Computed values

GGA-PBEsol run on N2TaY [P3m1], P3m1 ordering, 12% unlike pairs finished: density of states within about 0.4 eV of the Fermi level = 0.293 states/eV per atom, energy relative to the P63/mmc order = 253.5 meV/atom
r²SCAN run on IS4Ti2Y [P4/mmm], under biaxial strain of -3% in the (001) plane finished: density of states within about 0.2 eV of the Fermi level = 0.712 states/eV per atom, energy relative to the unstrained cell = 30.77 meV/atom, mean in-plane stress, positive in tension = -5.505 GPa
GGA-PBEsol run on Al2Hf5N3 [R-3m], +1% uniaxial strain parallel to [11-20] finished: density of states within about 0.2 eV of the Fermi level = 0.344 states/eV per atom, energy relative to the unstrained cell = 1.334 meV/atom, uniaxial stress, positive in tension = 2.951 GPa
mBEEF run on C15 Ir2Sc finished: density of states within about 0.2 eV of the Fermi level = 0.679 states/eV per atom
SevenNet-l3i5 (machine-learned potential) run on AgCaSe2 [P4/mmm] finished: lowest optical phonon at the zone centre (negative if imaginary) = 42.89 cm⁻¹
r²SCAN run on InTlF6 [R-3], on the lattice of BiTlF6 finished: elastic constant C33 = 69.85 GPa, elastic constant C44 = 33.52 GPa, Poisson's ratio (Hill average) = -0.061, longitudinal speed of sound in a polycrystal = 2.550 km/s, transverse speed of sound in a polycrystal = 1.854 km/s, elastic Debye temperature = 231.6 K
rVV10 run on Se4TiZr [P2/m], under biaxial strain of -2% in the (001) plane finished: volume = 23 Å³ per atom [experimental value: unstrained Se4TiZr (P2/m): volume 23.13 Å³/atom (diffraction)]
SCAN run on MgIn2Se2Te2 [C2] finished: formation energy = -0.7 eV per atom
HSE run on CuF6Zr [I4/m] finished: largest spin moment on one atom = 0.891 μB
PET-MAD-S 1.6+D3(BJ) (machine-learned potential) run on CdCl6InNa [P312] finished: elastic constant C44 = 10.66 GPa, Poisson's ratio (Hill average) = 0.318, longitudinal speed of sound in a polycrystal = 3.496 km/s, transverse speed of sound in a polycrystal = 1.804 km/s, elastic Debye temperature = 205.6 K
HSE run on CHf4N2 [P1], P1 ordering, 75% unlike pairs (remark: doubtful: it includes the strain energy of another functional's geometry) finished: formation energy = -1.3 eV per atom
PBEsol+D3 run on zinc-blende MgSe finished: hole mass (harmonic mean over directions) = 0.505 m_e
r²SCAN run on O8Ta3V [I-42m] finished: volume = 10 Å³ per atom
r²SCAN0 run on CaCsH4Rb [Cmcm] finished: calculated band gap = 5.2 eV
LDA run on L12 FePd3 [Pm-3m] finished: net magnetic moment = 1.1 μB per atom [experimental value: saturation moment per atom 1.09 μB (Cu3Au type, 0 K, ordered state)]
PET-MAD-S 1.6+D3(BJ) (machine-learned potential) run on KO [Cmce] finished: volume = 18 Å³ per atom [experimental value: volume 19.10 Å³/atom (diffraction)]
r²SCAN run on FeGaNi2 [P4/mmm], at 2.5 GPa finished: density of states within about 0.2 eV of the Fermi level = 0.499 states/eV per atom, mean Fermi velocity = 3.905 10⁵ m/s, spin polarisation near the Fermi level = -29.16 %, largest spin moment on one atom = 2.958 μB
LDA run on alpha-Ti [P6_3/mmc], [0001]–[11-20] shear strain: +2.25% (remark: doubtful: the average over energy may be far from the value at the Fermi level itself, and can even change the other way) finished: density of states within about 0.2 eV of the Fermi level = 1.221 states/eV per atom
LDA run on GaO8Pb4Ta [Cmmm] finished: mean electron effective mass = 0.34 electron masses
GGA-PBEsol run on Hf3S5Se [Cm] finished: calculated band gap = 0.8 eV [experimental value: Hf3S5Se (alloy, P-3m1): band gap 1.73 eV (300 K, optical absorption edge)]
GGA-PBEsol run on HgPb3Se2Te2 [Cmmm], -1.2% biaxial strain in the (010) plane (remark: doubtful) finished: energy relative to the unstrained cell = 3.672 meV/atom
r²SCAN run on BaLaNSe [Pca2_1] finished: calculated smallest direct gap = 1.534 eV
HSE06+D3(BJ) run on PoPBr [P3m1] finished: calculated smallest direct gap = 0.365 eV
LDA run on AgCoRu2 [P4/mmm] (remark: doubtful) finished: net magnetic moment = 0.2 μB per atom